Computed values

NiAlTaO6 in P-31c / r2SCAN+U / density: 7.05 g/cm^3 / decomposition energy ΔEd (compound minus competing phases): 97 meV/atom
Cu3Ni2Al3S8 in P1 / DFT-r2SCAN / V/N: 18.1 Å³ per atom
KLi4Ba3H11 (001) surface in P2_12_12_1 / DFT-r2SCAN / γ_surf: 0.53 J/m^2
chalcopyrite LiGaTe2 in I-42d / r2SCAN+rVV10 / computed direct band gap: 2.23 eV [experimental value: band gap 2.41 eV]